Computed values

RhGe [Pnma] by GGA-PBEsol -> bulk modulus 177 GPa
double perovskite Sr$_2$CoTeO$_6$ by r2SCAN+U -> bulk modulus 139 GPa
TbMn$_2$Ge$_2$ [I4/mmm] by r²SCAN -> bulk modulus 86 GPa
Sr$_2$CuGaO$_3$S [P4/nmm] by r²SCAN -> bulk modulus 104 GPa
Zn$_2$ScSbO$_6$ [R3] by r²SCAN -> bulk modulus 189 GPa
MgZn$_2$Te$_3$ [Cc] by r2SCAN+rVV10 -> bulk modulus 47 GPa
CrTiBr$_6$ [P-31c] by r2SCAN+U+rVV10 -> bulk modulus 18 GPa
Fe$_8$Pt [I4/mmm] by r²SCAN -> bulk modulus 191 GPa
MgPd$_4$Au$_4$ [I4/mmm] by r²SCAN -> bulk modulus 156 GPa
Fe$_7$Al$_3$ [C2/m] by r²SCAN -> bulk modulus 151 GPa
wurtzite LiCl by r²SCAN -> bulk modulus 26 GPa [experiment: LiCl (rocksalt, Fm-3m): bulk modulus = 29.8 GPa (293 K)]
Gd$_2$Fe$_2$I [P6$_3$/mmc] by r²SCAN -> bulk modulus 37 GPa
BiAlTeO$_6$ [P312] by r²SCAN -> bulk modulus 156 GPa
Ca$_2$Pt$_3$O$_8$ [R-3m] by r²SCAN -> bulk modulus 133 GPa
MnRu3Si8 [C2/m] by r²SCAN -> bulk modulus 191 GPa
NbP [P-6m2] by r²SCAN -> bulk modulus 192 GPa [experiment: NbP (I41md): bulk modulus = 207 GPa (synchrotron XRD in a diamond anvil cell)]